Computed values

Within DFT-r2SCAN, triclinic CuAg3Ge2S4Te2 [P1, no. 1] is found to have a formation energy of -0.26 eV per atom. Within HISS+SOC, tetragonal TiTa2W intermetallic [P4/mmm, no. 123] is found to have a frequency of the lowest Γ-point optical mode (negative values denote imaginary frequencies) of 97.60 cm^-1. Within rev-vdW-DF2, Sn2SiGe3 [Imm2] is found to have a density of electronic states g(E) within roughly 0.2 eV on either side of the Fermi level of 0.074 states/eV per atom. orthorhombic V2MoAl intermetallic [Immm, no. 71] was studied in vdW-DF-cx, where its calculated energy gap equals 0.00 eV. Within DFT-r2SCAN, RaZrO3 [Pm-3m] is found to have a volume of 15.3 Å³/atom. Within HSE03, hexagonal Zr4GaZnC2 (zirconium gallium zinc carbide) [P-6m2, no. 187] is found to have a volume of 17.1 Å³/atom. monoclinic La4Ga2Si3Ge3 [C2, no. 5] was studied in SevenNet-0 (machine-learned potential) (remark: doubtful: it relaxed to a cell whose proportions differ from the given one's by over 8%), where its polycrystalline shear wave velocity equals 1.641 km/s and its Debye temperature from elastic constants equals 194.0 K. trigonal TlAl3P4 (thallium aluminum phosphide) [P3m1, no. 156] was studied in DFT-r2SCAN, where its formation energy equals -0.48 eV per atom. Within DFT-PBEsol, tetragonal TaRhRu2 intermetallic [I-4m2, no. 119] is found to have a volume of 14.3 Å³/atom. As2S2Se [R-3m] (on the lattice of Sb2S2Se) was studied in rVV10 (remark: without LO-TO splitting), where its maximum zone-center phonon frequency (no LO-TO splitting) equals 238 cm^-1. Experiment gives Ag3Sb (Pmmn) a formation enthalpy of -0.5199 kJ/mol (powder). Within r²SCAN+D4, Ag3Sb [Pmmn] is found to have a formation energy of 0.03 eV per atom. Within HISS, trigonal Ru2Ni intermetallic [P-3m1, no. 164] is found to have a density of electronic states g(E) within roughly 0.2 eV on either side of the Fermi level of 0.879 states/eV per atom and a mean carrier speed at the Fermi energy of 5.556 10⁵ m/s. Within DFT-r2SCAN, monoclinic Ag2TiCrS4 (silver titanium chromium sulfide) [P2/m, no. 10] (remark: doubtful) is found to have a net magnetization of 0.25 μ_B/atom. Co2RuSi2 [I4/mmm] (+2% biaxial strain in the (001) plane, other dimensions held) was studied in DFT-HSE06, where its net magnetization equals 0.44 μ_B/atom. monoclinic CsZnAs (cesium zinc arsenide) [C2/m, no. 12] (pressure: 4 GPa) was studied in DFT-r2SCAN, where its calculated minimum direct energy gap equals 1.354 eV. Within DFT-r2SCAN, tetragonal HfNbPd intermetallic [P4/nmm, no. 129] (in the HfNbAg lattice) is found to have a mean NN distance of 2.781 Å and a mean distance d_avg of the 14 nearest atoms from the Pd site of 3.071 Å. Within DFT-HSE06, triclinic InPOTeSe2 [P1, no. 1] is found to have a frequency of the lowest Γ-point optical mode (negative values denote imaginary frequencies) of 36.93 cm^-1. Measurements on HfO2 (P21/c) find a smallest direct gap of 5.61 eV (monoclinic, powder, 300 K, diffuse reflectance). monoclinic HfO2 [P21/c] was studied in PBE0-1/3, where its calculated minimum direct energy gap equals 7.257 eV. Si7Ge [I-42m] was studied in DFT-PBEsol, where its Debye temperature from elastic constants equals 567.4 K. Within EV93, orthorhombic Sc4Y3N7 (scandium yttrium nitride) [Immm, no. 71] is found to have a calculated minimum direct energy gap of 0.554 eV. Within MS0, tetragonal tungsten(VI) sulfide [P4/ncc, no. 130] is found to have a formation energy of -0.24 eV per atom. orthorhombic Na3NbS2Se2 [Fmm2, no. 42] was studied in DFT-HSE06, where its calculated energy gap equals 2.33 eV. Within DFT (LDA), cubic Mg2YAg intermetallic [F-43m, no. 216] is found to have a density of electronic states g(E) within roughly 0.2 eV on either side of the Fermi level of 0.574 states/eV per atom, a mean carrier speed at the Fermi energy of 3.980 10⁵ m/s, a Voigt–Reuss–Hill shear modulus of 27.43 GPa, an aggregate Young's modulus Y (VRH) of 71.81 GPa, a C11 of 82.03 GPa and a C12 of 52.92 GPa. Experimentally, BiNbO4 (P-1) has an optical gap of 3.36 eV (at an unstated temperature, by diffuse reflectance, on a polycrystal). Within DFT-r2SCAN, orthorhombic bismuth orthoniobate [Cmc21, no. 36] (+2.25% strain along the [010] axis, no transverse cell relaxation) is found to have a calculated minimum direct energy gap of 3.144 eV. ZrRuI6 [P31m] was studied in rVV10, where its volume equals 36.0 Å³/atom. Within r²SCAN+D3(BJ), monoclinic PoTeSe4 [P2/m, no. 10] is found to have a Te–neighbour distance averaged over the 6 closest atoms of 2.823 Å and a Po–neighbour distance averaged over the 6 closest atoms of 2.877 Å. Within rSCAN, NaLiTe [P4/nmm] is found to have a formation energy of -1.15 eV per atom. Within DFT-PBEsol, monoclinic Zn2Sb2O7 [C2/c, no. 15] (remark: without LO-TO splitting) is found to have a maximum zone-center phonon frequency (no LO-TO splitting) of 879 cm^-1. trigonal Sr3OSe2 [P-3m1, no. 164] was studied in DFT-r2SCAN, where its volume equals 25.8 Å³/atom. Within DFT-r2SCAN, orthorhombic ordered Sn0.125Ge0.125Si0.75 [Pmm2, no. 25] (pressure: 3 GPa) is found to have a volume of 21.3 Å³/atom. tetragonal ordered AlP0.5Sb0.5 [I-42d, no. 122] was studied in r²SCAN+rVV10, where its calculated energy gap equals 1.46 eV. RbCrF6 [R-3] was studied in DFT (LDA), where its frequency of the lowest Γ-point optical mode (negative values denote imaginary frequencies) equals 100.4 cm^-1.